DFT results

CaSnSe2 [R-3m]
functional: r2SCAN+rVV10
V/N: 26.8 Å3/atom

lanthanum oxyfluoride (LaOF) [No. 70]
functional: PBEsol
V/N: 15.6 Å3/atom
experimental value: LaOF (R-3m): volume 15.96 Å³/atom (diffraction)

TiAlB$_{4}$ [No. 191]
functional: r2SCAN
V/N: 8.5 Å3/atom

MgNiSn [No. 62]
functional: r2SCAN
V/N: 18.5 Å3/atom

KAgSc$_{2}$S$_{4}$ [No. 160]
functional: r2SCAN
V/N: 21.9 Å3/atom

CdBr2 [I-42d]
functional: r2SCAN+rVV10
V/N: 32.6 Å3/atom

tetragonal TmB₂C₂ [No. 127]
functional: r2SCAN
V/N: 9.8 Å3/atom
experimental value: volume 9.86 Å³/atom (diffraction)

NaGe2N3 [Cm]
functional: r2SCAN
V/N: 12.2 Å3/atom